First-principles data

rMS-RPBEl gives calcium disulfide in I4/mcm, tetragonal an effective mass of electrons of 0.56 m_e.

DFT-PBEsol gives TiMo3Si2C6 in P3m1, trigonal (ε = +1.5% along [0001], all other strain components zero) a near-Fermi-level density of states (DOS, window half-width ≈ 0.4 eV) of 0.432 states/eV per atom, an energy difference ΔE with respect to the unstrained lattice of 3.431 meV per atom and a uniaxial stress (+ tensile, − compressive) of 5.933 GPa.

DFT-r2SCAN predicts that CaInSiH in P3m1, trigonal (remark: without LO-TO splitting) has a highest-frequency Γ mode without LO–TO splitting of 1152 1/cm.

DFT-PBEsol predicts that magnesium boron nitride in P4/mmm, tetragonal (at 5 gigapascals) has a V/N of 10 Å3/atom. In the lab, Mg3BN3 (P63/mmc) at ambient pressure shows a volume of 12.46 Å³/atom (diffraction).

DFT-HSE06 gives MgYCu2Ga2 in P-3m1, trigonal a calculated Eg of 0.0 eV.

DFT (LDA) predicts that Nb2CuCS2 in P3m1, trigonal has a near-Fermi-level density of states (DOS, window half-width ≈ 0.2 eV) of 0.279 states/eV per atom.

DFT-HSE06 predicts that HfRhCuSn in F-43m, cubic has a K0 of 166 GPa.

DFT-r2SCAN gives ZnPd2Al4 in Cmmm, orthorhombic a V/N of 16 Å3/atom.